InTe [P63/mmc] by r2SCAN+rVV10 → volume per atom 30 Å³/atom [measured: InTe (Fm-3m): volume = 29.22 Å³/atom (diffraction)]
Heusler Pd2TiSn [Fm-3m] by r²SCAN → volume per atom 17 Å³/atom
ClOTl [Pmmn] by HSE06+D3 → volume per atom 20 Å³/atom
Na2Te2Zn [C2/m] by r2SCAN+rVV10 → volume per atom 35 Å³/atom
CsNaSn2P2 [P-3m1] by optB88-vdW → volume per atom 30 Å³/atom
BMgNaO3 [C2/m] by r2SCAN+rVV10 → volume per atom 13 Å³/atom [measured: BMgNaO3 (C2/c): volume = 10.02 Å³/atom (295 K, diffraction)]
Cs2BaSiO4 [P21/m] by r²SCAN → volume per atom 20 Å³/atom
ZnGeP2O7 [P3] by r²SCAN → volume per atom 16 Å³/atom
wurtzite GaSb [P63mc] by HSE06+D3 → volume per atom 28 Å³/atom
Ba5Se3Cl4 [R-3m] by r2SCAN+rVV10 → volume per atom 34 Å³/atom
CuHScSi [P-6m2] by GGA-PBEsol → volume per atom 12 Å³/atom
HNa3Te [P63/mmc] by r²SCAN → volume per atom 21 Å³/atom
AsGdP4 [P21/m] by r²SCAN → volume per atom 21 Å³/atom
Ca2O(OH)2 [R-3m] by r2SCAN+rVV10 → volume per atom 11 Å³/atom
Ge8Rh3Ru3 [I-4] by r²SCAN → volume per atom 16 Å³/atom
MgInBr3 [Cmcm] by r2SCAN+rVV10 → volume per atom 28 Å³/atom [measured: MgInBr3 (Pnma): volume = 28.69 Å³/atom (diffraction)]